compound & space group & case & method & remark & ω$_{max}$(Γ) [1/cm] & experiment \\
\hline
D022 zirconium trialuminide & - & - & PET-OMAD-S (machine-learned potential) & without LO-TO splitting & 332 & - \\
Sn$_{2}$In$_{2}$Cu & C2/c & - & SevenNet-l3i5 (machine-learned potential) & without LO-TO splitting & 143 & - \\
Ag$_{2}$K$_{2}$SeTe & P4mm & uniaxially strained by +2.4% along [001], zero transverse strain & GGA-PBEsol & without LO-TO splitting & 139 & - \\
SnSi$_{5}$C$_{6}$ & P31m & - & PET-OMAD-S+D3(BJ) (machine-learned potential) & without LO-TO splitting & 878 & - \\
Bi2CrIrO6 & P4mm & - & SevenNet-0 (machine-learned potential) & without LO-TO splitting & 573 & - \\
zinc blende boron monophosphide & - & - & r²SCAN & without LO-TO splitting & 818 & highest zone-centre phonon = 794 cm⁻¹ (zinc blende, 300 K, Raman scattering) \\
Zr$_{2}$CN & P4/mmm & -1.5% (100) biaxial strain & GGA-PBEsol & without LO-TO splitting & 559 & - \\
β-molybdenum digermanide & - & - & GGA-PBEsol & without LO-TO splitting & 264 & - \\
ordered In$_{0.4}$Ga$_{0.6}$P & R3m & under 6 GPa & GFN1-xTB (tight binding) & without LO-TO splitting & 424 & - \\
Cd$_{2}$SrAs$_{2}$ & P-3m1 & [1-100] axis strained uniaxially by +1% & PET-MAD-S 1.6 (machine-learned potential) & without LO-TO splitting & 159 & - \\
Ca6AuSiN2 & Fm-3m & - & GGA-PBEsol & without LO-TO splitting & 412 & - \\
InGa4P5 & I-4 & - & MACE-MPA-0 (machine-learned potential) & without LO-TO splitting & 349 & - \\
hexagonal Gd2O3 & P-3m1 & - & GGA-PBEsol & without LO-TO splitting & 473 & Gd2O3 (Ia-3): highest zone-centre phonon = 569 cm⁻¹ (powder, Raman) \\
CrVCN & P4/mmm & - & MACE-MPA-0 (machine-learned potential) & without LO-TO splitting & 430 & - \\
SnPbCs$_{2}$F$_{6}$ & P4/mmm & - & SevenNet-0 (machine-learned potential) & without LO-TO splitting & 334 & - \\
Li2AgAs & Cmcm & - & GGA-PBE & without LO-TO splitting & 374 & - \\
BiTaK$_{2}$O$_{6}$ & Fm-3m & - & MACE-MPA-0 (machine-learned potential) & without LO-TO splitting & 753 & - \\
ScInGa2O6 & R3 & - & MACE-MPA-0 (machine-learned potential) & without LO-TO splitting & 613 & - \\
beta-disodium disulfide & - & - & GGA-PBE & without LO-TO splitting & 433 & highest zone-centre phonon = 450 cm⁻¹ (powder, Raman) \\
ordered In$_{0.5}$Ga$_{0.5}$Se & - & free-standing 2D crystal, uniaxial strain ε$_{yy}$ = +1.6%, y in-plane and ⊥ shortest lattice vector & GGA-PBE & without LO-TO splitting & 258 & - \\
TlScS$_{2}$ & P6$_{3}$/mmc & -1.2% (10-10) biaxial strain & GGA-PBE & without LO-TO splitting & 350 & - \\
CdCl2-type NiCl2 & R-3m & -3% biaxial strain in the (0001) plane & LDA & without LO-TO splitting & 285 & - \\
Ca$_{3}$CTe & Pm-3m & [001] axis strained uniaxially by -0.75% & RPBE & without LO-TO splitting & 340 & - \\
HfSTe & - & free-standing 2D crystal & GGA-PBE & without LO-TO splitting & 285 & - \\